Calculated properties

formula	space group	system	functional	remark	result	measured
SnMgO₂	Pm, #6	at 16 gigapascals	LDA	-	calculated E_g^dir 0.808 eV	-
GeSn₂	P3̄m1, #164	-	PW91	-	density of electronic states g(E) within roughly 0.2 eV on either side of the Fermi level 0.100 states/eV per atom	-
Hf₂NbO₆	P3̄m1, #164	-	MACE-MPA-0 (machine-learned potential)	-	Voigt–Reuss–Hill shear modulus 101.1 GPa; modulus of elasticity (Hill average) 269.9 GPa; elastic stiffness constant C11 414.0 GPa; elastic stiffness constant C12 180.4 GPa; elastic stiffness constant C13 234.0 GPa; elastic stiffness constant C33 324.6 GPa	-
W₂MoS₅Se	-	nanosheet	PBE	doubtful	electron affinity 4.04 eV	-
Be₃CS	P3m1, #156	(0001) biaxial strain, ε = -2.4%	PBE+D3(BJ)	-	cell volume per atom 9.6 Å^3/atom	-
Cs2S	P63/mmc	-	PW91	-	cell volume per atom 38.9 Å^3/atom	Cs2S (Pnma): volume = 39.93 Å³/atom (diffraction)
Ga₈SnGeO₁₆	P1̄, #2	(010) biaxial strain, ε = -1%	PBEsol+D3	-	hole effective mass m_h* harmonically averaged over directions 2.979 m_0	-
cubic antiperovskite Ca₃GeO	-	-	SevenNet-0 (machine-learned potential)	-	cell volume per atom 21.3 Å^3/atom	volume = 21.14 Å³/atom (diffraction)
PtNiSi₂	Pmn2₁, #31	(001) biaxial strain, ε = -0.8%	LDA	-	a-axis length 3.458 Å; length of lattice vector b 5.276 Å; c lattice constant 5.773 Å; D_calc 9.774 g/cm³; mean nearest-neighbour (NN) spacing 2.328 Å; minimum first-shell coordination distance d_min of Si 2.324 Å	-
Mg₆CdFeO₈	P4/mmm, #123	(001) biaxial strain, ε = +0.5%	PBE	-	maximum local spin moment 3.548 Bohr magnetons; energy difference ΔE with respect to the unstrained lattice 0.155 meV/atom; average of the two in-plane principal stresses (tension taken as positive) 1.015 GPa	-
LiGaCl₄	C2/m, #12	ε_[010] = -3%, uniaxial	PBE+D3(BJ)	-	a-axis length 11.91 Å; length of lattice vector b 3.448 Å; c lattice constant 6.159 Å; D_calc 2.920 g/cm³; mean nearest-neighbour (NN) spacing 2.377 Å; minimum first-shell coordination distance d_min of Ga 2.305 Å	-
Sc₂ZrAs₂Se₂	Pmmm, #47	(001) biaxial strain, ε = +1%	PET-OMAD-S (machine-learned potential)	-	energy difference ΔE with respect to the unstrained lattice 2.945 meV/atom; average of the two in-plane principal stresses (tension taken as positive) 2.127 GPa	-
TaTe2	Cmce	on the lattice of ReTe2	r2SCAN+D3(BJ)	-	calculated bandgap energy 0.00 eV	unstrained TaTe2 (C2/m): band gap = 0 eV (metallic, no gap)
SnWO₅	Pmn2₁, #31	-	PET-OMat-S (machine-learned potential)	doubtful	lowest optical phonon frequency at Γ (imaginary shown as negative) -29.69 1/cm	-
zinc-blende CdS	-	-	LDA	-	cell volume per atom 24.0 Å^3/atom	volume = 24.81 Å³/atom (diffraction)
D022 TaAl₃	-	-	MS2	-	density of electronic states g(E) within roughly 0.2 eV on either side of the Fermi level 0.153 states/eV per atom; average Fermi velocity 3.537 10⁵ m/s	-
ZrN	P6₃/mmc, #194	[11̄00] axis strained by -3%, remaining dimensions unchanged	SevenNet-l3i5 (machine-learned potential)	-	energy difference ΔE with respect to the unstrained lattice 15.30 meV/atom; stress along the uniaxial loading direction (positive for tension) -13.62 GPa	-
Bi₃SbTe₆	-	nanosheet	r²SCAN	-	a-axis length 4.374 Å; length of lattice vector b 7.589 Å; mean nearest-neighbour (NN) spacing 3.058 Å; out-of-plane distance between the outermost atoms 7.518 Å; minimum first-shell coordination distance d_min of Te 2.944 Å; largest Te–ligand distance in the first coordination shell 3.306 Å	-
zinc-blende SiGe	F-43m	+2% uniaxial strain along [111]	PBEsol	doubtful: the k-points may have missed a band edge, or a crossing of bands	conduction-band effective mass 0.27 m_0	-
La₂TiMnO₆	Fm3̄m, #225	-	LDA	-	heat of formation -3.28 eV per atom	-
NbRu₂Al	Fm3̄m, #225	-	optB88-vdW	-	heat of formation -0.65 eV per atom	-
Mn₂FeCo	P4/mmm, #123	ε_[001] = +2%, uniaxial	LDA	-	net spin moment 1.72 μB/atom	-
GeGaSbTe₄	-	nanosheet	PBEsol	doubtful	WF 5.06 eV	-
CsCl-type CsBr	Pm3̄m, #221	-	GW (G₀W₀@PBE)	-	calculated bandgap energy 6.91 eV	band gap = 7.3 eV
ZrFe₆Si₆	Cmmm, #65	ε_[11̄00] = +0.75%, uniaxial	PBE	doubtful	calculated bandgap energy 0.00 eV	-
Ge₃Si₃N₈	Pm, #6	(001) biaxial strain, ε = -2%	PBE+D3(BJ)	-	conduction-band effective mass 0.38 m_0	-
SnSi₄Ge₅	I4̄, #82	ε_[001] = -1.6%, uniaxial	GLLB-SC	-	hole effective mass m_h* harmonically averaged over directions 0.156 m_0	-
ZrS2	Pca21	-	r²SCAN	-	conduction-band effective mass 1.03 m_0	-
HfZrNbN₃	P3m1, #156	[0001] axis strained by +4.5%, remaining dimensions unchanged	r²SCAN	-	density of electronic states g(E) within roughly 0.2 eV on either side of the Fermi level 0.343 states/eV per atom	-
BiSb₃Se₄Te₂	-	nanosheet, strained -1.6% along both in-plane axes	PBE	-	electron affinity 4.60 eV	-
GaAlO₃	R3c, #161	(0001) biaxial strain, ε = +0.75%	PBEsol	-	energy difference ΔE with respect to the unstrained lattice 1.481 meV/atom; average of the two in-plane principal stresses (tension taken as positive) 3.791 GPa	-
Ni₃O₄ spinel	-	at 8 gigapascals	rev-vdW-DF2	-	net spin moment 0.00 μB/atom	-